DFT results

lithium molybdenum selenide (LiMoSe2) (space group P-1)
functional: HSE06+D3
volume: 16.4 Å³ per atom

intermetallic La5NiBi3 (space group P-62m), (0001)-oriented surface
functional: r2SCAN
surface energy: 0.75 J/m²

Mo3(P2O7)2 (space group P-1)
functional: r²SCAN+U
density: 3.86 g/cm³
energy above competing phases: 45 meV/atom

Na12Nb4O15(O2) (space group Cm), (130)-oriented surface
functional: r2SCAN
surface energy: 0.75 J/m²

scandium gallium telluride (Sc2GaTe) (space group P2_1/m), (001)-oriented surface
functional: r2SCAN
surface energy: 0.54 J/m²

rutile-type silica
functional: r²SCAN+rVV10
volume: 7.8 Å³ per atom
expt.: volume 7.76 Å³/atom (diffraction)

intermetallic SrSc8Mg23 (space group P4/mmm)
functional: r2SCAN
density: 2.23 g/cm³
energy above competing phases: 33 meV/atom
cohesive energy: 2.30 eV/atom
states at Fermi level: 0.69 per eV per atom

calcium titanium oxide (CaTi4O8) (space group P-1), (001)-oriented surface
functional: r²SCAN+U+rVV10
surface energy: 0.82 J/m²